Calculated properties

Experimentally, unstrained PtO2 (α, P-3m1) has a highest zone-centre phonon of 560 cm⁻¹ (Eg, highest of Raman-active modes only, Raman scattering). beta-platinic oxide (Pnnm) ((001) in-plane biaxial strain of -1.2%) was studied in DFT-PBE (remark: without LO-TO splitting), where its highest-frequency Γ mode without LO–TO splitting equals 687 cm-1.
TiCoAgAl intermetallic (P4mm) ((001) in-plane biaxial strain of -1.2%) was studied in DFT-PBEsol (remark: without LO-TO splitting), where its highest-frequency Γ mode without LO–TO splitting equals 316 cm-1.
Within PET-OMat-S (machine-learned potential), BaRu2Sb2S (P4/mmm) (remark: without LO-TO splitting) is found to have a highest-frequency Γ mode without LO–TO splitting of 267 cm-1.
GeSc2SeTe3 (Imm2) was studied in SevenNet-0 (machine-learned potential) (remark: without LO-TO splitting), where its highest-frequency Γ mode without LO–TO splitting equals 181 cm-1.
Within DFT-PBEsol, InAlPSb (P3m1) (remark: without LO-TO splitting) is found to have a highest-frequency Γ mode without LO–TO splitting of 404 cm-1.
SnSiO4 (Cmmm) ((001) in-plane biaxial strain of +0.8%) was studied in DFT (LDA) (remark: without LO-TO splitting), where its highest-frequency Γ mode without LO–TO splitting equals 829 cm-1.
A free-standing 2D crystal of cadmium zinc chloride CdZnCl4 (+1% in-plane biaxial strain) was studied in PET-OMat-S (machine-learned potential) (remark: without LO-TO splitting), where its highest-frequency Γ mode without LO–TO splitting equals 233 cm-1.
In the lab, PbS (Fm-3m) at ambient pressure shows a highest zone-centre phonon of 65.04 cm⁻¹ (300 K, zone-centre TO phonon). galena (lead monosulfide) (Fm-3m) (at 1.5 GPa) was studied in DFT-r2SCAN (remark: without LO-TO splitting), where its highest-frequency Γ mode without LO–TO splitting equals 69 cm-1.
Within DFT-r2SCAN, AlB2-type tantalum diboride (remark: without LO-TO splitting) is found to have a highest-frequency Γ mode without LO–TO splitting of 810 cm-1.
Within r²SCAN+rVV10, MoSTe (R3m) ((0001) in-plane biaxial strain of +2.4%) (remark: without LO-TO splitting) is found to have a highest-frequency Γ mode without LO–TO splitting of 403 cm-1.
Within PET-MAD-S 1.6 (machine-learned potential), Hf2CSi (Pmmn) (remark: without LO-TO splitting) is found to have a highest-frequency Γ mode without LO–TO splitting of 588 cm-1.
Within MACE-MPA-0 (machine-learned potential), AlPO4 (I-4) (remark: without LO-TO splitting) is found to have a highest-frequency Γ mode without LO–TO splitting of 1085 cm-1.
Within DFT-PBEsol, the iron nickel silicide FeNiSi4 (P4/mmm) (remark: without LO-TO splitting) is found to have a highest-frequency Γ mode without LO–TO splitting of 402 cm-1.
the strontium tin titanium oxide SrSnTi2O6 (P4/mmm) was studied in SevenNet-0 (machine-learned potential) (remark: without LO-TO splitting), where its highest-frequency Γ mode without LO–TO splitting equals 672 cm-1.
Within DFT-PBEsol, CuBi intermetallic (P6_3/mmc) (+2.4% [1-100] uniaxial strain) (remark: without LO-TO splitting) is found to have a highest-frequency Γ mode without LO–TO splitting of 206 cm-1.
Hg2Bi intermetallic (Fd-3m) was studied in DFT-PBE (remark: without LO-TO splitting), where its highest-frequency Γ mode without LO–TO splitting equals 125 cm-1.